In the lab, CuFeSe2 (P-42c) shows a volume of 21.12 Å³/atom (diffraction). At the PET-OMat-S (machine-learned potential) level, copper iron selenide (CuFeSe2) (No. 166) (relaxed from C2/m) shows a volume per atom of 16.9 Å³ per atom.

According to DFT (PBEsol), As7Co9Mg5 (No. 174) has a density ρ of 6.826 g cm⁻³, a mean nearest-neighbour (NN) spacing of 2.380 Å, a lattice parameter a of 9.453 Å, a cell length c of 3.698 Å and a mean bond length between the As site and its 9 nearest neighbours of 2.515 Å.

According to HSE06@PBE, LiAlH4 (P-43m) has a calculated lowest direct bandgap of 6.516 eV.

According to DFT (PBE), chromium vanadate (CrVO4) (No. 65) (under uniaxial strain of -3% in the [001] direction, other dimensions fixed) has a mean nearest-neighbour (NN) spacing of 1.897 Å, a shortest O–neighbor distance in the first coordination shell of 1.895 Å and a longest center-to-vertex distance in the O coordination polyhedron of 1.932 Å.

According to DFT-LDA, Ge2S3SeSn2 (No. 6) (remark: doubtful: it includes the strain energy of another functional's geometry) has a formation energy per atom of -0.41 eV/atom.

At the PBE+D3(BJ) level, HfSeTe (No. 10) (uniaxially strained by -1.2% along [100]) shows a volume per atom of 26.4 Å³ per atom.

At the DFT (PBEsol) level, CdCu4MgS8Sn2 (No. 111) shows a formation energy per atom of -0.54 eV/atom.

At the TPSS level, ordered Ta0.5Nb0.5Si (No. 166) shows a mean density of states in a window of roughly ±0.2 eV centred on EF of 0.630 states/eV per atom and a mean Fermi velocity ⟨vF⟩ of 4.910 10⁵ m/s.